Computed values

| Crystal | Space group | Case | experimental value | Functional | Remark | Result |
|---|---|---|---|---|---|---|
| LaLu₄AgS₈ | R3m | - | - | LC-ωPBE | - | calculated E_g (direct) 7.802 eV |
| Sc₂NbGaC | P4/mmm | - | - | HSE06 | - | formation energy from the elements -0.6 eV/atom |
| Gd3TiO | P-4m2 | - | - | PBEsol | doubtful | elastic tensor component C33 130.9 GPa; elastic tensor component C44 49.42 GPa; highest zone-center phonon frequency of the computed cell 406.8 cm-1; maximum site-projected spin moment 6.936 μB; ν (Hill average) 0.264; polycrystalline P-wave velocity 4.011 km/s |
| ordered Ga₀.₂₅Al₀.₇₅N | Amm2 | -1% [100] uniaxial strain | - | r²SCAN | - | total energy per atom referenced to zero strain 1.191 meV per atom; applied uniaxial stress (σ > 0 for tension) -3.420 GPa |
| AcScWO₆ | P312 | - | - | optB88-vdW | - | cell volume per atom 15 Å^3/atom |
| CsZn₄BiAs₂ | P4/mmm | at 1.5 GPa | - | PBEsol | - | DOS within ~0.2 eV of E_F 0.169 states/eV per atom |
| CsOsF₆ | R3̄m | - | - | HSE06 | without LO-TO splitting | highest optical phonon frequency at Γ 693 cm-1 |
| In2BNAs2 | P3m1 | - | - | PBEsol | - | cell volume per atom 19 Å^3/atom |
| Hf₂PtSeS₃Te₂ | Cm | - | - | r2SCAN+D3(BJ) | - | average distance between Se and its 3 nearest neighbours 2.631 Å; average distance between S and its 3 nearest neighbours 2.484 Å |
| ZrNbAs | I4/mmm | - | - | PBEsol | - | DOS within ~0.2 eV of E_F 0.538 states/eV per atom |
| hafnon (HfSiO₄) | - | under biaxial strain of +1% in the (100) plane | unstrained HfSiO4 (I41/amd): thermal conductivity = 13.3 W/(m K) (polycrystal, 97.6% dense, 303 K, laser flash and hot disk), thermal conductivity = 11 W/(m K) (polycrystal, 295 K) | PET-MAD-S 1.6 (machine-learned potential) | - | orientation-averaged phonon thermal conductivity at 300 K 17.98 W/(m·K); κ_L (⊥ c, 300 K) 16.78 W/(m·K); phonon thermal conductivity along the c-axis at 300 K 20.37 W/(m·K); directionally averaged lattice thermal conductivity at 300 K without isotope scattering 18.11 W/(m·K) |
| hexagonal Co₃N | - | under biaxial strain of -0.75% in the (112̄0) plane | - | PBEsol+DMFT | - | maximum PM-phase persistent d-shell moment 0.501 μB; largest instantaneous d-shell magnetic moment 1.549 μB; ratio of the quasiparticle effective mass to the band mass 2.019 |
| In3GaTeS3 | Pm | +0.5% biaxial strain in the (001) plane | - | LDA | doubtful: it relaxed to a cell whose proportions differ from the given one's by over 8% | total energy per atom referenced to zero strain 0.205 meV per atom; mean biaxial stress (tension positive) 0.367 GPa |
| La₃LuNa₄O₄ | I4mm | - | - | r²SCAN | - | cell volume per atom 28 Å^3/atom |
| Ta4CoSi | I422 | - | - | MACE-MPA-0 (machine-learned potential) | - | cell volume per atom 16 Å^3/atom |
| BiTeI | C2/m | - | BiTeI (P3m1): band gap = 0.38 eV | r2SCAN+D3(BJ) | - | calculated band gap E_g 1.2 eV |
| B₂AsP | P3m1 | (3,3) superlattice | - | PBEsol | - | cell volume per atom 13 Å^3/atom |
| Ti₆PtSn | Pm3̄ | - | - | PET-MAD-S 1.6 (machine-learned potential) | without LO-TO splitting | highest optical phonon frequency at Γ 283 cm-1 |
| Rb₂SeCl₄Br₂ | I4/mmm | - | - | PBEsol+D3(BJ)-ATM | - | one-third of the trace of the high-frequency dielectric tensor 4.313; n_∞ (orientational average) 2.077; birefringence (n_e − n_o) 0.159 |
| Pb₂SnSe₂Te | P3̄m1 | under biaxial strain of +1.5% in the (101̄0) plane | - | rev-vdW-DF2 | - | cell volume per atom 32 Å^3/atom |
| YInO₃ | Pnma | at 6 GPa | YInO3 (P63cm) at ambient pressure: static permittivity = 10 (295 K, impedance spectroscopy) | r²SCAN | - | static relative permittivity 32 |
| Cs₃Bi₂Br₉ | P3̄m1 | under biaxial strain of +1.5% in the (0001) plane | - | r²SCAN | - | total energy per atom referenced to zero strain 1.119 meV per atom; mean biaxial stress (tension positive) 0.288 GPa |
| SnTiO₃ | P2₁/m | - | - | AM05+U | - | harmonic average of the effective mass of holes over crystal directions 1.401 m₀ |
| CaScCu₂Al₂ | P3̄m1 | - | - | SevenNet-0 (machine-learned potential) | without LO-TO splitting | highest optical phonon frequency at Γ 299 cm-1 |
| ordered Mg₀.₂Cd₀.₂Zn₀.₆Te | R3m | - | - | PET-OMat-S+D3(BJ) (machine-learned potential) | - | elastic tensor component C44 13.44 GPa; ν (Hill average) 0.334; polycrystalline P-wave velocity 3.481 km/s; polycrystalline shear wave velocity 1.739 km/s; θ_D from elastic constants 186.2 K |
| Mg₄CdZnO₆ | P3̄m1 | - | - | PBEsol | without LO-TO splitting | highest optical phonon frequency at Γ 643 cm-1 |
| BaSrZnAs₂ | Cmc2₁ | - | - | r²SCAN | - | calculated band gap E_g 0.8 eV |
| ZrRuRhGa | F-43m | +3.38% shear strain between [110] and [001] | - | PBEsol | without LO-TO splitting | highest optical phonon frequency at Γ 221 cm-1 |
| BeAg2SnTe4 | I-42m | - | - | r²SCAN | - | cell volume per atom 30 Å^3/atom |
| PdAlTe₄ | C2/m | under biaxial strain of -0.8% in the (001) plane | - | PBEsol | - | DOS within ~0.2 eV of E_F 0.468 states/eV per atom; total energy per atom referenced to zero strain 0.896 meV per atom; mean biaxial stress (tension positive) -0.802 GPa |
| Al3AsSb2 | P3m1 | at 2 GPa | - | TPSS | - | cell volume per atom 27 Å^3/atom |
| ordered Sn₀.₈Ge₀.₂S | I4 | - | - | PBEsol | - | cell volume per atom 23 Å^3/atom |